In2Ga2AlP5 [R3m], (11-20) surface, 4.0 Å film / DFT-r2SCAN (remark: doubtful: it includes the strain energy of another functional's geometry) / surface energy 0.6 J/m²
(110) B1 MgSe surface, 3.9 Å film / DFT-PBEsol (remark: doubtful: it includes the strain energy of another functional's geometry) / surface energy 0.7 J/m²
Mg2GeSiN4 [Pc] / DFT-PBEsol / mean distance from Si to its 4 nearest neighbours 1.762 Å
Bi4Sb4S6TeSe5 [Pm] / DFT (LDA) (remark: doubtful: it includes the strain energy of another functional's geometry) / energy of mixing from Bi2Sb2S3Te3 and Bi2Sb2S3Se3 in the R3m structure 5.663 meV/atom
(110) rocksalt LaTe surface, 11.3 Å film / DFT-PBEsol (remark: doubtful) / density of states within about 0.2 eV of the Fermi level 0.871 states/eV per atom
(11-20) PdInSn2 surface [P-3m1], 6.7 Å film / PET-OMat-S (machine-learned potential) / surface energy 0.5 J/m²
Ta3CN2 [Ama2] / PET-OMat-S (machine-learned potential) / formation energy -0.9 eV per atom
Si6C5Ge [P31m], V_Si^{0} (site 3 of 3), 36-atom cell / DFT-PBE / calculated widest gap near the Fermi level 0.696 eV / calculated gap between filled and empty levels 0.043 eV
(001) Li4PH surface [I41/a], 9.0 Å film / WC (remark: doubtful: it includes the strain energy of another functional's geometry) / surface energy 0.7 J/m²
alpha-quartz SiO2 [P3221] / DFT-PBE (remark: doubtful: it includes the strain energy of another functional's geometry) / formation energy -2.7 eV per atom [measured: formation enthalpy -911 kJ/mol, or -3.15 eV/atom (α-quartz, 298 K)]
Na2LiAlF6 [Fm-3m] / DFT-r2SCAN / volume 11 Å³ per atom [measured: Na2LiAlF6 (P21/c): volume 10.63 Å³/atom (293 K, diffraction)]
ordered WSe1.5Te0.5 [P-3m1], I_Se (site 1 of 3), 1 in 18 / DFT-HSE06 (remark: doubtful) / net spin moment of the cell 0.499 μB / largest spin moment on one atom 0.092 μB